DFT results

With DFT-PBE, we obtain for Li8SiGeO8 (space group Amm2) (-0.8% uniaxial strain along [010]) (remark: doubtful) a hole effective mass (harmonic mean over directions) of 2.977 m0.
With MACE-MPA-0 (machine-learned potential), we obtain for lutetium niobate (LuNbO4) (space group P21) (remark: without LO-TO splitting) a highest optical phonon frequency at Γ of 733 cm-1.
Calculations on Ni6BPb2 (space group P-62m) with MACE-MPA-0 (machine-learned potential) (remark: without LO-TO splitting) yield a highest optical phonon frequency at Γ of 459 cm-1.
Calculations on Hg6SSe5 (space group Cm) (on the lattice of Cd6SSe5) with DFT-r2SCAN yield a computed energy band gap of 0.0 eV.
Calculations on Ni4ZnPb (space group P-6m2) with PET-OMat-S (machine-learned potential) yield an average volume per atom of 13 Å³/atom.
With DFT-HSE06, we obtain for TaScLa2O7 (space group Cmmm) a computed min. direct gap of 4.280 eV.
Calculations on PdReTe4 (space group P-3m1) (at 1.5 GPa) with rev-vdW-DF2 yield a lattice parameter a of 3.925 Å, a unit cell dimension c of 11.06 Å, a volumetric mass density of 9.039 g/cm3, a mean nearest-neighbor separation of 2.692 Å, a minimum distance from Te to its nearest neighbors of 2.679 Å and a distance from Te to its farthest first-shell neighbor of 2.705 Å.
With MACE-MPA-0 (machine-learned potential), we obtain for Au2Na (space group Fd-3m) (on the lattice of Au2Bi) (remark: without LO-TO splitting) a highest optical phonon frequency at Γ of 156 cm-1.
Calculations on Fe2Pt3Ni3 (space group P4mm) with EAM (force field) yield a G_Hill of 53.32 GPa, a VRH-averaged elastic modulus E of 146.1 GPa, an elastic constant C11 of 264.6 GPa, an elastic constant C12 of 155.0 GPa, an elastic constant C13 of 174.8 GPa and an elastic constant C33 of 184.5 GPa.
Calculations on MgZnSn2O6 (space group R3) (+2% biaxial strain in the (11-20) plane) with DFT-PBE yield an electron band mass of 0.22 m0.
With DFT-PBE, we obtain for MgZn6O7 (space group Imm2) a computed min. direct gap of 0.882 eV.
Calculations on Co2CuIn (space group P3m1) (on the lattice of Co2CuAl) with RPBE yield a computed energy band gap of 0.0 eV.
Calculations on VNiAs2 (space group Pmn21) with DFT-r2SCAN yield a DOS near E_F (about ±0.2 eV) of 0.357 states/eV per atom, a spin polarization ratio near the Fermi energy of -57.96 % and a maximum local spin moment of 1.174 Bohr magnetons.
Calculations on PbAu2P2 (space group Cmcm) with MACE-MPA-0 (machine-learned potential) yield an average volume per atom of 22 Å³/atom. As measured, PbAu2P2 (Cmcm) has a volume of 20.64 Å³/atom (diffraction).
With HSE06@PBE, we obtain for SnHfGeSi3N8 (space group Pm) (at 4.5 GPa) a computed min. direct gap of 3.328 eV.
Calculations on GeSnO4 (space group Cmmm) with DFT-r2SCAN yield a computed min. direct gap of 1.649 eV.